DFT results

CsK3Te [Pm-3m]
functional: r²SCAN+rVV10
volumetric mass density: 1.91 g cm⁻³
energy relative to the most stable decomposition products: 188 meV/atom
cohesive energy of the solid: 1.78 eV per atom
DOS(E_F): 0.30 per eV per atom

PbSnSeS [Pmc2_1]
functional: r²SCAN+rVV10
volume per atom: 27 Å^3/atom

LaPt2B [P6222]
functional: PBE
volume per atom: 18 Å^3/atom
expt.: volume = 17.38 Å³/atom (diffraction)

Nb4O5 [I4/mmm]
functional: r2SCAN
heat of formation: -1.9 eV per atom

La3Al [I4/mmm]
functional: PBE
heat of formation: -0.2 eV per atom

Eu2CoGa7 [Amm2]
functional: PBE
largest local moment: 6.71 μB
saturation magnetic polarisation J_s: 0.01 T
absolute value of the spin polarization at E_F: 6 %
energy change from FM to the most stable non-FM ordering: -10 meV per magnetic atom

silver hexafluoroarsenate(V) (AgAsF6) [R-3m]
functional: r2SCAN
theoretical band-gap energy: 3.6 eV

potassium trifluoroargentate(II) (KAgF3) [Pnma]
functional: HSE06
volume per atom: 17 Å^3/atom
expt.: volume = 16.09 Å³/atom (293 K, diffraction)

Zr2Co4SnGe [R-3m]
functional: r2SCAN
heat of formation: -0.4 eV per atom

HoBi4Sb12 [R-3m]
functional: r2SCAN
remark: 4f levels left out
theoretical band-gap energy: 0.0 eV

tungsten(VI) oxide (WO3) [Pnma]
functional: r²SCAN+rVV10
volumetric mass density: 7.86 g cm⁻³
energy relative to the most stable decomposition products: 72 meV/atom
cohesive energy of the solid: 6.50 eV per atom
expt.: WO3 (P21/c): density = 7.3 g/cm³, cohesive energy = 2439.8 kJ/mol, or 6.3217 eV per atom (standard enthalpy of atomisation at 298 K)

Gd2OSe2 [Pnma]
functional: r2SCAN
largest local moment: 6.87 μB
saturation magnetic polarisation J_s: 0.00 T
energy change from FM to the most stable non-FM ordering: -5 meV per magnetic atom